r2SCAN, from the optical spectrum predicts that Al₅SiAs₄ [I4̄, No. 82] has a plasma energy of the free electrons of 2.72 eV.
r2SCAN+rVV10, from the optical spectrum predicts that TeSe [C2/m] has a plasma energy of the free electrons of 8.12 eV.
r2SCAN, from the optical spectrum predicts that Sc3ZrTiN5 [R3m] has a plasma energy of the free electrons of 4.85 eV.
r2SCAN, from the optical spectrum predicts that Cu₉Al₃Ge [P4̄2m, No. 111] has a plasma energy of the free electrons of 3.27 eV.
r2SCAN+rVV10, from the optical spectrum gives ScTiN₂ [P4/nmm, No. 129] a plasma energy of the free electrons of 4.49 eV.
r2SCAN+rVV10, from the optical spectrum gives AlTiN₂ [R3̄m, No. 166] a plasma energy of the free electrons of 5.28 eV.
PBEsol, from the optical spectrum gives hafnium mononitride (HfN) [P6₃/mmc, No. 194] (wavelength: 633, thickness: 10) a plasma energy of the free electrons of 4.35 eV. In the lab, HfN (Fm-3m) shows a plasma energy of 7.3 eV (film, 295 K, Drude-Lorentz fit to published optical spectra).
r2SCAN, from the optical spectrum gives La₄NdO₃ [P6₃/mmc, No. 194] a plasma energy of the free electrons of 2.12 eV.